formula, space group, case, observed, method, remark, result
InGa6As6Sb, #160, at 8 gigapascals, -, r2SCAN meta-GGA, -, cell length a 3.965 angstrom; unit-cell parameter c 68.30 angstrom; density ρ 5.915 g cm⁻³; mean NN distance 2.400 angstrom; d_min(As–first shell) 2.369 angstrom; maximum first-shell bond length around arsenic 2.553 angstrom
Ba2LaTaO6 (barium lanthanum tantalum oxide), #14, "+2.4% biaxial strain in (010), no Poisson relaxation", -, HSE06 hybrid DFT, -, calculated minimum direct energy gap 5.048 eV; average in-plane stress (tensile positive) 6.509 GPa
strontium zirconium selenide, #62, "uniaxial strain ∥ [001]: +1%, transverse dimensions constant", -, r2SCAN meta-GGA, -, calculated minimum direct energy gap 0.498 eV
Ag2CuF4 (silver copper fluoride), #64, -, -, r2SCAN meta-GGA, -, cell volume per atom 15.4 Å³/atom
CmCl3, #176, "+2.4% shear, axes [11-20] and [1-100]", -, r²SCANh, -, maximum site-projected spin moment 6.558 μB
C12H8N2O4, #2, at 2 gigapascals, "C12H8N2O4 (P-1): a = 3.738, b = 6.393, c = 10.779 Å (single crystal, 298 K, single-crystal X-ray diffraction, on the paper's own axes)", HSE06+D3, -, cell length a 3.527 angstrom; lattice parameter b 6.144 angstrom; unit-cell parameter c 10.60 angstrom; density ρ 1.807 g cm⁻³; mean NN distance 1.157 angstrom; d_min(N–first shell) 1.321 angstrom
Au2CuAgIn4Te8, #38, (001) plane strained biaxially by +1%, -, r2SCAN meta-GGA, -, elastic strain energy 0.920 meV/atom; average in-plane stress (tensile positive) 0.457 GPa
SrB2MnO6, R-3, spins parallel, -, WC, -, magnetic moment per atom 0.30 μB/atom
PbGe2Si5, Pmm2, +1.2% uniaxial strain along [001], -, GFN1-xTB (tight binding), -, calculated band-gap energy 0.00 eV
Cs2Rh2NiS4 (cesium rhodium nickel sulfide), #67, -, -, DFT (PBEsol), -, total energy with respect to the Fmmm-ordered phase -14.94 meV/atom
Sn7SSe5Te, #160, in the Pb7SSe5Te lattice, -, HSE06 hybrid DFT, -, calculated minimum direct energy gap 0.504 eV
PbSe, Cmcm, -, "PbSe (rocksalt, Fm-3m): smallest direct gap = 0.29 eV (300 K)", r2SCAN meta-GGA, -, calculated minimum direct energy gap 1.203 eV
Li2MnAlO4 (lithium manganese aluminum oxide), #31, -, -, rSCAN, -, cell volume per atom 10.3 Å³/atom
Mg2Be4Se3Te3, P3m1, on the lattice of Cd2Be4Se3Te3, -, r²SCAN0, -, calculated minimum direct energy gap 3.029 eV
La4ZnNi3O10 (lanthanum zinc nickel oxide), #2, -, -, r2SCAN meta-GGA, -, maximum site-projected spin moment 1.626 μB
intermetallic Co2Ru4Ni6Cu3, #12, -, -, HSE12, -, magnetic moment per atom 0.92 μB/atom
SrMoCO2, #123, -, -, HSE06 hybrid DFT, doubtful: it includes the strain energy of another functional's geometry, formation energy from the elements -1.22 eV per atom
V3Fe4, I4/mmm, +2% biaxial strain in the (001) plane, -, PET-OMat-S (machine-learned potential), -, cell volume per atom 12.4 Å³/atom
SbGa3N2As2, #8, at 3 gigapascals, -, rSCAN, -, calculated band-gap energy 0.00 eV
ordered Ta0.5Nb0.5N, #44, (001) plane strained biaxially by -3%, -, vdW-DF2, -, cell volume per atom 11.1 Å³/atom
TaSiAs, #151, -, TaSiAs (P4/nmm): volume = 16.03 Å³/atom (diffraction), mBEEF, -, cell volume per atom 15.0 Å³/atom
Sr2Ca2Bi2Se (strontium calcium bismuth selenide), #139, at 4 gigapascals, -, r2SCAN meta-GGA, -, calculated minimum direct energy gap 1.197 eV
intermetallic FeIr2Zn, #123, (001) plane strained biaxially by +2%, -, DFT (PBEsol), -, cell volume per atom 13.3 Å³/atom
CH8N4O4Te, P-1, +2% biaxial strain in the (100) plane, -, SevenNet-0+D3(BJ) (machine-learned potential), -, cell volume per atom 9.7 Å³/atom